First-principles data

Ti<sub>3</sub>W<sub>2</sub>C<sub>4</sub>N in Pmma by r2SCAN → atomic volume 10.0 Å3/atom
K12BaY13SbS25 in P1 by r2SCAN → atomic volume 26.3 Å3/atom
V<sub>2</sub>Pt in Cmcm by r2SCAN → atomic volume 14.1 Å3/atom
K<sub>2</sub>Ag<sub>8</sub>MnAl<sub>5</sub>F<sub>28</sub> in P4/m by r²SCAN+rVV10 → atomic volume 12.6 Å3/atom
Cu<sub>2</sub>WMoO<sub>8</sub> in P-1 by r2SCAN → atomic volume 11.1 Å3/atom
CrB-type strontium monogermanide by r2SCAN → atomic volume 28.8 Å3/atom; vs measured: volume 28.46 Å³/atom (diffraction)
Sn<sub>3</sub>Br<sub>4</sub>F<sub>8</sub> in P2<sub>1</sub>/c by rev-vdW-DF2 → atomic volume 23.8 Å3/atom
NaMg4Te4I in P213 by r²SCAN+rVV10 → atomic volume 33.2 Å3/atom
Cu<sub>14</sub>Hg<sub>3</sub>Si<sub>7</sub>Se<sub>24</sub> in P1 by r²SCANh → atomic volume 21.7 Å3/atom
RaZrO<sub>3</sub> in Pm-3m by r2SCAN → atomic volume 15.3 Å3/atom
Hf2ZrTaO3NS4 in P1 by r2SCAN → atomic volume 15.2 Å3/atom
Ga4Sb2O9 in Pbam by r2SCAN → atomic volume 12.8 Å3/atom
V<sub>5</sub>GaC<sub>2</sub> in Immm by r2SCAN → atomic volume 11.3 Å3/atom
In<sub>2</sub>Ti<sub>3</sub>Cl<sub>8</sub> in R3m by r²SCAN+rVV10 → atomic volume 24.6 Å3/atom
RbBe<sub>2</sub>ScAl<sub>6</sub>V<sub>2</sub>O<sub>18</sub> in R-3m by r2SCAN → atomic volume 11.1 Å3/atom
SrNiO<sub>2</sub> in Pnma, ISPIN = 1 by r2SCAN → atomic volume 14.7 Å3/atom; vs measured: SrNiO2 (Cmcm): volume 14.34 Å³/atom (diffraction)
Ir3O8 in R-3 by r2SCAN → atomic volume 10.7 Å3/atom
CsNi12CuZn9Sb2 in P4/mmm by r2SCAN → atomic volume 14.3 Å3/atom
Y<sub>7</sub>Pd<sub>2</sub>Au in Cmc2<sub>1</sub> by r2SCAN → atomic volume 27.5 Å3/atom
thallium(I) tungstate (Tl<sub>2</sub>WO<sub>4</sub>) in P-3m1 by r²SCAN+rVV10 → atomic volume 19.2 Å3/atom
Li<sub>9</sub>Cu<sub>7</sub>Te<sub>8</sub> in F-43m by r²SCAN+rVV10 → atomic volume 18.8 Å3/atom
Li<sub>2</sub>SrCa<sub>3</sub>Mg<sub>4</sub>Al<sub>2</sub>N<sub>8</sub> in C2/m by r2SCAN → atomic volume 12.5 Å3/atom
SrLa3Cr2Ru2O12 in P1 by r2SCAN → atomic volume 12.1 Å3/atom
RbHf<sub>7</sub>N<sub>8</sub> in R-3m by r2SCAN → atomic volume 12.6 Å3/atom
Na<sub>4</sub>Al<sub>3</sub>Ge<sub>3</sub>O<sub>14</sub>H in Cc, ISPIN = 1 by r2SCAN → atomic volume 14.4 Å3/atom
ThRh<sub>3</sub>Au<sub>2</sub> in Cmmm by r2SCAN → atomic volume 17.4 Å3/atom
Ta<sub>2</sub>NbW<sub>4</sub>Re<sub>2</sub> in I4/mmm by r2SCAN → atomic volume 16.2 Å3/atom
aluminum monotelluride (AlTe) in C2/m by r²SCAN+rVV10 → atomic volume 33.8 Å3/atom
Ba<sub>12</sub>Zr<sub>9</sub>W<sub>2</sub>O<sub>36</sub> in Cmmm by r2SCAN → atomic volume 15.0 Å3/atom
Zr<sub>4</sub>W<sub>3</sub>Re<sub>5</sub> in R-3m by PBEsol → atomic volume 17.5 Å3/atom
Na<sub>7</sub>Bi<sub>2</sub>Nb<sub>5</sub>O<sub>21</sub> in R3 by r2SCAN → atomic volume 13.3 Å3/atom
Hf<sub>2</sub>N<sub>2</sub>Te in P-3m1 by r2SCAN → atomic volume 16.3 Å3/atom